Boltzmann equation in r2SCAN+rVV10 predicts that PtSiS (Pca2_1, #29) (temperature: 300) has a direction-averaged lattice thermal conductivity κL at room temperature from dispersion-corrected r2SCAN of 37.9 W/m-K, a lattice thermal conductivity along the least conductive direction at room temperature (BTE, r2SCAN) of 29.28 W/m-K, a ratio of maximum to minimum directional lattice thermal conductivity at room temperature from the Boltzmann transport equation with the r2SCAN functional of 1.51, an average frequency-normalised phonon linewidth at room temperature (Boltzmann transport, r2SCAN) of 0.20 % and a fraction of the phonon thermal conductivity carried by interband tunneling at room temperature (r2SCAN BTE) of 0.00 %.
DFT (r2SCAN) predicts that ordered Zr0.5Ti0.5B2 (P6/mmm, #191) has a crystal density of 5.37 g cm⁻³, a formation energy with respect to competing phases of 19 meV per atom, a cohesive energy (E_coh) of 6.93 eV per atom and a DOS(EF) of 0.11 per eV per atom.
strained cells' levels (r2SCAN, without spin-orbit coupling) gives ScSbTe3 (Fddd) (temperature: 600, bands: hse06, carriers: holes, doping: 19) a deformation potential E_def of the valence band of 2.2 eV.
r2SCAN+rVV10 gives the (10-10) surface of CsTaS3 (P63/mmc) (remark: perhaps lowered by a distortion) a surface energy of 0.25 J m-2.
the bands' velocities (r2SCAN, with PBEsol's spin-orbit correction) predicts that WTcSiP (Pmm2) (spin-orbit: if heavy) has a Drude plasma frequency from r2SCAN, SOC-corrected where applicable of 4.67 eV.
r2SCAN+rVV10 gives the orthorhombic ZnAs(1 0 0) surface a surface energy of 0.74 J m-2.
DFT (r2SCAN) gives ScSi (Pnma, #62) a shear modulus G of 80 GPa and an elastic modulus of 193 GPa.
r2SCANh predicts that ZnTiMoO6 (R3, #146) has an atomic volume of 11.3 A^3/atom.
DFT (r2SCAN) predicts that Ti3Cr2Ge3 (P6_3/mcm, #193) has a ΔEf of -0.47 eV per atom.
DFT (r2SCAN) gives Ba3AuSn22 (R3m, #160) a calculated Eg of 0.00 eV.
optB86b-vdW predicts that half-Heusler HfRhSb (F-43m) has a crystal density of 10.92 g cm⁻³ and a formation energy with respect to competing phases of -210 meV per atom.
r2SCAN+U gives Cu2Sc2Ge4O13 (P2_1/m, #11) (remark: without scattering by spins) a κph,a (300 K, r2SCAN+U BTE) of 2.94 W/m-K, a b-axis lattice thermal conductivity κl at room temperature from Boltzmann transport theory at the r²SCAN+U level of 3.03 W/m-K, a κph ∥ c (300 K, BTE, r2SCAN with Hubbard U) of 3.83 W/m-K, a largest eigenvalue of κ_lat (r2SCAN+U, phonon BTE, T = 300 K) of 3.83 W/m-K and an average κL at room temperature without isotope scattering (r2SCAN+U, phonon BTE) of 3.28 W/m-K.
DFT (r2SCAN) predicts that Ta2Fe4GaAl (P4/mmm) has a crystal density of 11.24 g cm⁻³, a formation energy with respect to competing phases of 31 meV per atom and a cohesive energy (E_coh) of 5.34 eV per atom.
r2SCAN+U gives AlV3O6F2 (Pmma, #51) a shear modulus G of 92 GPa and an elastic modulus of 231 GPa.
DFT (r2SCAN) predicts that Ga3AlO6 (R3) has an atomic volume of 9.3 A^3/atom.
rev-vdW-DF2 gives TlF-I an atomic volume of 21.9 A^3/atom. Experiment gives it a volume of 21.91 Å³/atom (diffraction).
r2SCAN+D4 predicts that BiSbS3 (Pnma, #62) has a net spin moment of 0.00 μB per atom.
r2SCAN+rVV10 gives Pt2TlBi3 (P-3m1, #164) a crystal density of 13.01 g cm⁻³, a formation energy with respect to competing phases of 66 meV per atom, a cohesive energy (E_coh) of 3.88 eV per atom and a DOS(EF) of 0.512 per eV per atom.
RPBE gives Be2TeSe (I-42d) (compare: mixture) a V0 (RPBE) of 20.47 A^3/atom and a formation energy computed using the RPBE functional of -0.522 eV per atom.
the RPA on a reaction (on r2SCAN's orbitals, with some energies from r2SCAN) predicts that Ta4N5 (I4/m) (reaction: release_N2) (remark: from its rivals) has an energy required to liberate one N2 molecule at the RPA level of 1.57 eV per molecule.
DFT (r2SCAN) predicts that NaFeH3 (Pm-3m, #221) has a crystal density of 3.59 g cm⁻³ and a cohesive energy (E_coh) of 2.54 eV per atom.
r2SCAN+rVV10 predicts that K5SnP3 (P2_1/c, #14) has a bulk modulus K of 22 GPa.
Boltzmann equation in PET-MAD, on a structure that the potential relaxed and DFT didn't predicts that KSrI3 (R3c, #161) (temperature: 300) has a mean ratio of phonon linewidth to phonon frequency at room temperature from the Boltzmann equation with MLIP force constants of 7.30 %.
the bands' velocities (r2SCAN, with PBEsol's spin-orbit correction) gives La3Bi2Te (Immm) (spin-orbit: if heavy) a Drude plasma frequency from r2SCAN, SOC-corrected where applicable of 3.13 eV.
DFT (r2SCAN) gives the AlWO4(3 1 -1) surface (C2/m, #12) a surface energy of 1.48 J m-2.
r2SCAN+rVV10 predicts that MoO2 (P6_3/mmc, #194) has a bulk modulus K of 111 GPa.
DFT (r2SCAN) gives the Ba2CdTaO6(1 1 0) surface (Fm-3m, #225) a surface energy of 0.90 J m-2.
r2SCAN+rVV10 gives ordered InGaGe0.5Si0.5As1.5P0.5 (Cm, #8) a calculated Eg of 0.72 eV.
Boltzmann equation in r2SCAN gives YAl(BO3)2 (R-3, #148) (temperature: 300) a directionally averaged lattice thermal conductivity κL at room temperature from the r2SCAN phonon BTE of 11.63 W/m-K, a lattice thermal conductivity along the least conductive direction at room temperature (BTE, r2SCAN) of 9.87 W/m-K, a ratio of maximum to minimum directional lattice thermal conductivity at room temperature from the Boltzmann transport equation with the r2SCAN functional of 1.27, an average frequency-normalised phonon linewidth at room temperature (Boltzmann transport, r2SCAN) of 1.33 % and a fraction of the phonon thermal conductivity carried by interband tunneling at room temperature (r2SCAN BTE) of 3.21 %.
r2SCAN+rVV10 predicts that Ta2Fe4ZnSi (P4/mmm, #123) has a calculated Eg of 0.33 eV.
DFT (r2SCAN) predicts that Ba2Au3Ga5 (Ibam, #72) has a bulk modulus K of 66 GPa.
DFT (r2SCAN) predicts that Sr3Hg4CdO8 (R-3m, #166) has an atomic volume of 19.2 A^3/atom.